GFN1-xTB (tight binding) predicts that InGa₂P₃ [Imm2] has a volume of 23 Å³/atom.

r2SCAN+rVV10 predicts that zirconium dioxide (ZrO₂) [Pca2₁] has a calculated band gap of 4.4 eV. Experimentally, ZrO2 (P21/c) has a band gap of 5.5 eV.

PET-OMat-S (machine-learned potential) gives AuInSn₂ [P-3m1] a bulk modulus of 30 GPa.

PBE+D3 gives Ga₆AlP₃As₄ [R3m] a calculated smallest direct gap of 0.795 eV.

MS2 predicts that LuAlZrO₅ [Amm2] (P = 6 GPa) has a calculated smallest direct gap of 3.884 eV.

PBE+D3(BJ) predicts that Cd2Ge2P3Cl3 [C2/m] has a mean distance from the Ge site to its 4 nearest neighbours of 2.465 Å.

rev-vdW-DF2 gives cubic perovskite BaMoO3 [Pm-3m] (+1% biaxial strain in the (110) plane) an energy relative to the unstrained cell of 2.419 meV/atom and a mean in-plane stress, positive in tension of 3.163 GPa.

DFT-PBEsol gives ZnSiO3 [Imm2] (+1.2% biaxial strain in the (100) plane) a mean electron effective mass of 0.32 m_e.